Simulation summary

According to HSE06 hybrid DFT, BaP2B2O7 [R-3m] has a calculated lowest direct band-gap energy E_dir of 5.695 eV.

At the r2SCAN meta-GGA level, orthorhombic TiW3CN3 [#25] shows a ρ_calc of 13.47 g/cm³, an average nearest-neighbor distance of 2.161 angstrom, a unit cell dimension a of 2.807 angstrom, a b-axis length of 2.882 angstrom, a c lattice constant of 9.956 angstrom and a mean distance between the titanium site and the 6 closest atoms of 2.176 angstrom.

According to DFT (PBEsol), eta-Mn3N2 [I4/mmm] (-2.4% uniaxial strain along [001]) has an atomic volume of 9.0 Å³/atom.

According to DFT (PBEsol), monoclinic ordered Cs2CaTe1.5S0.5 [#8] ([001], [010] shear strain component = +1.5%) has a strain-induced change in total energy of -0.064 meV per atom and a shearing stress of 0.014 GPa.

At the r2SCAN meta-GGA level, hexagonal Zn2InN [#194] shows a formation enthalpy of 0.19 eV per atom.

According to DFT (PBEsol), monoclinic Ca6Bi3IBr2 [#12] has a formation enthalpy of -1.30 eV per atom.

According to r2SCAN meta-GGA, monoclinic Ba3Be2As4 [#12] has a formation enthalpy of -0.95 eV per atom.

According to HSE06 hybrid DFT, orthorhombic Cu2HgZrSe2Te2 [#42] (+2% biaxial strain parallel to (100), zero out-of-plane strain) has a calculated lowest direct band-gap energy E_dir of 1.138 eV, a strain-induced change in total energy of 7.494 meV per atom and a direction-averaged in-plane stress σ_ip (positive for tension) of 2.070 GPa.

According to Stillinger-Weber (force field), trigonal ordered Cd0.125Hg0.5Zn0.375S [#156] has a C44 of 24.59 GPa, a Poisson's ratio (Voigt–Reuss–Hill average) of 0.337, a speed of sound (longitudinal, polycrystalline) of 4.405 km s⁻¹, a polycrystalline transverse sound velocity of 2.183 km s⁻¹ and a Debye characteristic temperature from elastic data of 256.7 K.

At the r2SCAN meta-GGA level, orthorhombic InTaO4 [#65] (+1% uniaxial strain parallel to [100]) (remark: without LO-TO splitting) shows a maximum zone-center phonon frequency (no LO-TO splitting) of 799 cm⁻¹. When unstrained InTaO4 (P2/c) is measured, the highest zone-centre phonon is 829 cm⁻¹ (powder, Raman scattering).

At the r2SCAN meta-GGA level, Al7As2Sb5 [R3m] (-2% uniaxial strain along [11-20]) shows an atomic volume of 27.2 Å³/atom.

According to GFN1-xTB (tight binding), trigonal Ga3Al2BAs6 [#156] ((0001) in-plane biaxial strain of +0.8%) has a lowest optical-branch frequency at the BZ center (negative for an imaginary mode) of 32.68 cm⁻¹.

According to PET-MAD-S 1.6 (machine-learned potential), Ta3Ir5 [Amm2] (at 6 GPa) has a lowest optical-branch frequency at the BZ center (negative for an imaginary mode) of 78.25 cm⁻¹.

At the r2SCAN meta-GGA level, rhombohedral ordered Ga0.75Al0.25P0.5Sb0.5 [#160] shows a unit cell dimension a of 4.110 angstrom, a c lattice constant of 40.30 angstrom, a ρ_calc of 4.576 g/cm³, an average nearest-neighbor distance of 2.458 angstrom, a shortest center-to-vertex distance in the Ga coordination polyhedron of 2.367 angstrom and a longest center-to-vertex distance in the Ga coordination polyhedron of 2.652 angstrom.

At the PBEsol+D3 level, cubic AlN [#216] (at a pressure of 16 GPa) shows a calculated band-gap energy of 3.19 eV. In the lab, AlN (zincblende, F-43m) at ambient pressure shows a band gap of 5.4 eV (298 K).

At the DFT (PBEsol) level, orthorhombic Sr4Ir2Pt2C3N [#69] (remark: doubtful: the cell and its end members may not have kept one structure) shows an energy relative to the composition-weighted average of Sr2IrPtN2 and Sr2IrPtC2 in their Pmmm forms of -34.10 meV per atom.

At the PET-OMat-S (machine-learned potential) level, ZnAl2Se2S2 [P2] shows a B_0 of 48 GPa.

According to r2SCAN meta-GGA, KBiSeTe [R3m] (remark: doubtful) has a directional harmonic mean hole mass ⟨1/m_h*⟩⁻¹ of 1.704 m_e.

According to PET-OMat-S (machine-learned potential), rhombohedral La2Rh [#166] has a G_H of 10.45 GPa, a VRH Young's modulus of 26.73 GPa, a C11 of 55.13 GPa, a C12 of 26.06 GPa, a C13 of 18.10 GPa and a C33 of 13.78 GPa.

According to MACE-MPA-0 (machine-learned potential), orthorhombic MgTiO3 [#36] has a lowest optical-branch frequency at the BZ center (negative for an imaginary mode) of -92.94 cm⁻¹.

According to rev-vdW-DF2, monoclinic N [#15] (+1% uniaxial strain parallel to [001]) (remark: doubtful) has an atomic volume of 21.2 Å³/atom.

At the DFT (PBEsol) level, orthorhombic ordered Ba0.5Sr0.5Mg2 [#44] shows a B_0 of 23 GPa.

At the r2SCAN meta-GGA level, YHfIrZn [F-43m] shows an atomic volume of 19.2 Å³/atom.

According to HSE06 hybrid DFT, cubic LiRbKSb [#216] has a calculated lowest direct band-gap energy E_dir of 0.759 eV and a directional harmonic mean hole mass ⟨1/m_h*⟩⁻¹ of 1.530 m_e.

According to DFT (PBEsol), tetragonal Pb2C [#119] has a formation enthalpy of 1.11 eV per atom.

At the r2SCAN meta-GGA level, monoclinic Ta2Se3 [#11] (+2.4% biaxial strain parallel to (100), zero out-of-plane strain) shows an average nearest-neighbor distance of 2.589 angstrom, a shortest center-to-vertex distance in the Ta coordination polyhedron of 2.519 angstrom and a longest center-to-vertex distance in the Ta coordination polyhedron of 3.193 angstrom.

At the Stillinger-Weber (force field) level, trigonal Hg4Zn2S3Se3 [#156] ((0001) in-plane biaxial strain of -0.75%) shows a lowest optical-branch frequency at the BZ center (negative for an imaginary mode) of 26.98 cm⁻¹.

According to HISS+SOC, Cd2TiO4 [C2/m] has a calculated lowest direct band-gap energy E_dir of 4.362 eV.

According to r2SCAN meta-GGA, tetragonal TiCu2Al [#123] has a (ρλ)_ab of 11.71 10⁻¹⁶ Ω m² and a bulk resistivity × MFP, c direction of 5.608 10⁻¹⁶ Ω m².

According to DFT (PBEsol), L10 MnRh (remark: without LO-TO splitting) has a maximum zone-center phonon frequency (no LO-TO splitting) of 233 cm⁻¹.

According to DFT (PBEsol), hexagonal Hf2N2Se [#194] has a B_0 of 173 GPa.

According to HISS, orthorhombic ordered Hg0.5Zn0.5BeSSe [#35] has a speed of sound (longitudinal, polycrystalline) of 4.892 km s⁻¹, a polycrystalline transverse sound velocity of 2.652 km s⁻¹ and a Debye characteristic temperature from elastic data of 327.4 K.